compound  symmetry  method  volume [Å³/atom]  observed
RbMnSe2  I-4m2  PBE  28.8  -
rhombohedral Cs6OCl4  R-3c  r2SCAN+rVV10  37.4  volume 38.18 Å³/atom (diffraction)
orthorhombic ZnSeO3  Pnma  r2SCAN  11.5  ZnSeO3 (Pbca): volume 13.40 Å³/atom (diffraction)
rhombohedral Cs2Rb2ZnP2  R-3m  HSEsol  39.5  -
cubic Fe4Pt9Au3  Pm-3m  r2SCAN  15.1  -
rhombohedral NH4Cl3  R3m  r2SCAN+D4  13.6  -
tetragonal Cs2NiFeO4  I-4  r2SCAN+rVV10  17.6  -
trigonal BaRu2O6  P-31m  r2SCAN  14.9  -
Ge3O4F4  P21/c  r2SCAN+rVV10  10.2  -
tetragonal Cu2BeSiS4  I-42m  HSE06  16.8  -
monoclinic FeCoSb4  C2/m  PBE  20.5  -
RbNa3Pt2C4  P21/m  r2SCAN  20.0  -
tetragonal GdAc2O4Br  P4/mmm  r2SCAN+rVV10  20.0  -
trigonal Rb2CrO4  P-3m1  r2SCAN+U  19.4  Rb2CrO4 (Pnma): volume 18.45 Å³/atom (293 K, diffraction)
TlSr2I5  I4cm  PBE  41.5  -
Tm4Nb2O11  P-1  PBE  12.8  -